Computed values

Crystal  Symmetry  Case  Theory  Remark  Result  observed
ordered ZnS0.25Se0.75  P-43m, No. 215  at 6 GPa  HSE06  -  calculated smallest direct gap 2.928 eV  -
SiC  Imm2  at 8 GPa  LDA  -  calculated smallest direct gap 1.597 eV  SiC (3C, F-43m) at ambient pressure: smallest direct gap = 6.0 eV (298 K)
CsZnP  P63/mmc, No. 194  -  r2SCANh  -  calculated smallest direct gap 1.585 eV  -
CsBeBrCl2  Cc, No. 9  [100] axis strained by +2.4%, remaining dimensions unchanged  r2SCANh  -  calculated smallest direct gap 6.479 eV  -
CuGaSTe  I212121  on the lattice of CuAlSTe  PBEsol  -  calculated smallest direct gap 0.308 eV  -
HfPdPb  F-43m, No. 216  -  rSCAN  -  calculated smallest direct gap 1.482 eV  -
KNa2BiO4  I-42m, No. 121  -  HSE06  -  calculated smallest direct gap 3.247 eV; hole mass (harmonic mean over directions) 1.848 m_e  -
CsTlIn2I4  P2/m, No. 10  +1% [010] uniaxial strain  SCAN0  -  calculated smallest direct gap 3.564 eV  -
BaMgBiF  P4/nmm, No. 129  -1% isotropic strain within the (001) plane  WC  -  calculated smallest direct gap 0.979 eV  unstrained BaMgBiF (LaOAgS-type (1111) tetragonal, P4/nmm): band gap = 0.9 eV (powder, diffuse reflectance)
CdI2-type silicon disulfide  -  +1% [11-20] uniaxial strain  mBJ  -  calculated smallest direct gap 2.817 eV  -
Al2WO6  P-31m, No. 162  -1.2% isotropic strain within the (0001) plane  MGGAC  -  calculated smallest direct gap 3.493 eV  -
MgB2GeN4  I-42m, No. 121  at 8 GPa  HSE06  -  calculated smallest direct gap 4.541 eV  -
3R-MoSSe  -  -1.5% isotropic strain within the (0001) plane  evGW0@PBEsol  -  calculated smallest direct gap 2.189 eV  -
Sc3GaO6  Cmc21, No. 36  at 12 GPa  HSE06  -  calculated smallest direct gap 5.990 eV  -
ordered PbS0.75Se0.25  P4/mmm, No. 123  -  PBEsol  doubtful: the gap is so narrow that the bands may be crossed or inverted  calculated smallest direct gap 0.099 eV  -
GaBrI2  C2/m, No. 12  -  OFR2  -  calculated smallest direct gap 2.777 eV  -